Simulation summary

crystal & space group & theory & cell volume per atom [Å3/atom] & expt. \\
\hline
Ge & I4/mmm & r²SCAN & 24.2 & Ge (Fd-3m): volume = 22.63 Å³/atom (298 K, diffraction) \\
Al$_{5}$Y$_{4}$La & P4/mmm & r²SCAN & 24.2 & - \\